Computed values

## zinc-blende GaAs [F-43m]
RPBE+D3 results
volume: 23.6 Å³/atom
lab value: volume = 22.59 Å³/atom (diffraction)

## gallium(III) nitride, -2% uniaxial strain parallel to [0001]
PET-OMat-S (machine-learned potential) results
volume: 11.6 Å³/atom
lab value: unstrained GaN (P63mc): volume = 11.52 Å³/atom (diffraction)